Simulation summary

As measured, CaTa2O6 (phase not stated) has a band gap of 4.0 eV. DFT-r2SCAN gives calcium metatantalate [C2/m] a calculated band gap E$_g$ of 4.69 eV.
HSE06+D3 predicts that HgB2C8N8 [P-3m1] (-3% biaxial strain in the (0001) plane) has a calculated band gap E$_g$ of 6.33 eV.
WC gives RbClF$_2$ [C2/m] a calculated band gap E$_g$ of 3.53 eV.
In experiments on Sb2O5 (phase not stated), the band gap is 3.0 eV (anodic passive film on the metal). r²SCAN-L gives antimony pentoxide [C2/c] a calculated band gap E$_g$ of 0.84 eV.
DFT-PBEsol gives CaRh$_2$Ge$_2$ [I4/mmm] a calculated band gap E$_g$ of 0.00 eV.
DFT-HSE06 gives Cd2Pb2STe3 [P3m1] a calculated band gap E$_g$ of 1.77 eV.
DD-r²SCANH+SOC predicts that FrLaO$_2$ [P6$_3$/mmc] has a calculated band gap E$_g$ of 5.04 eV.
DFT-HSE06 predicts that Ta3Nb2Bi [Cmmm] has a calculated band gap E$_g$ of 0.00 eV.
r²SCAN+rVV10 gives ScSb2Se2S2Br [C2/m] (-2% uniaxial strain along [010]) a calculated band gap E$_g$ of 1.50 eV.
Experiment gives HfTiO4 (orthorhombic, Pbcn) an optical gap of 3.42 eV (film, annealed, indirect allowed transition, XPS Hf:Ti 0.38:0.62, optical absorption). sX-LDA predicts that HfTiO4 [P21/m] has a calculated band gap E$_g$ of 5.14 eV.
DFT-HSE06 gives Ba$_4$SnSiSe$_8$ [Pm] (on the lattice of Ba4SnSiS8) a calculated band gap E$_g$ of 2.33 eV.
HSE03+SOC predicts that VB$_3$ [C2/m] has a calculated band gap E$_g$ of 0.00 eV.
DFT-HSE06 gives In2At3 [I41/amd] a calculated band gap E$_g$ of 0.00 eV.
r²SCAN+SOC predicts that AuCuIn$_2$O$_4$ [P$\bar{6}$m2] (at 4 GPa) has a calculated band gap E$_g$ of 0.42 eV.
DFT-PBEsol gives BiSb$_3$O$_8$ [C2] (+2% biaxial strain in the (001) plane) a calculated band gap E$_g$ of 2.34 eV.
DFT-PBEsol predicts that NbVAu$_2$ [P4/mmm] has a calculated band gap E$_g$ of 0.00 eV.
TPSS gives LiZnSn [F-43m] a calculated band gap E$_g$ of 0.00 eV.
r²SCAN+rVV10 gives CuZnAl4 [I41/amd] a calculated band gap E$_g$ of 0.00 eV.
vdW-DF-cx predicts that Pb$_2$Zn$_4$S$_5$Se [R3m] has a calculated band gap E$_g$ of 0.60 eV.
GW (G0W0 from PBE) predicts that Ag$_2$In$_2$SeS$_3$ [C2] (+0.5% biaxial strain in the (001) plane) has a calculated band gap E$_g$ of 1.00 eV.
HISS predicts that CdZn$_4$SeTe$_4$ [R3m] (+1.2% biaxial strain in the (10-10) plane) has a calculated band gap E$_g$ of 1.49 eV.
Measurements on Bi2Te3 (Sb2Te3 type) find a band gap of 0.13 eV (single crystal, 290 K, indirect, nearly intrinsic crystal, optical transmission). r²SCAN+rVV10 gives Bi2Te3 [C2/m] a calculated band gap E$_g$ of 0.68 eV.
DFT-HSE06 predicts that Al$_8$PAs$_6$Sb [R3m] has a calculated band gap E$_g$ of 0.98 eV.
DFT-HSE06 gives BeSnAs$_2$ [I$\bar{4}$2d] (on the lattice of BeSnP2) a calculated band gap E$_g$ of 1.16 eV.
When NaCl (NaCl structure, Fm-3m) is measured, the band gap is 8.61 eV. HISS predicts that NaCl [P63/mmc] has a calculated band gap E$_g$ of 6.79 eV.
DFT-HSE06 predicts that Ti$_4$Ta$_4$SiGe$_3$ [Amm2] (+1.2% biaxial strain in the (100) plane) has a calculated band gap E$_g$ of 0.00 eV.
In experiments on TeO2 (amorphous) at ambient pressure, the optical gap is 3.79 eV (UV optical absorption). DFT-PBEsol gives tellurium dioxide [C2] (at 1.5 GPa) a calculated band gap E$_g$ of 2.69 eV.
SCAN predicts that zinc silicon nitride [I$\bar{4}$2d] has a calculated band gap E$_g$ of 3.74 eV.
WC predicts that dicobalt carbide [Pnnm] (-1.5% biaxial strain in the (001) plane) has a calculated band gap E$_g$ of 0.00 eV.
In the lab, unstrained Ta (Im-3m) shows a band gap of 0 eV (a metal, no gap). DFT (LDA) gives Ta [Im-3m] (+2.25% shear strain between [110] and [001]) a calculated band gap E$_g$ of 0.00 eV.
As measured, MgTe (F-43m) has a band gap of 3.6 eV. TPSS gives zinc-blende magnesium telluride a calculated band gap E$_g$ of 2.66 eV.
Measurements on unstrained As2S3 (monoclinic, P21/c) find a band gap of 2.5 eV. HSE06+D3(BJ) predicts that arsenic trisulfide [Pnma] (on the lattice of Sb2S3) has a calculated band gap E$_g$ of 1.40 eV.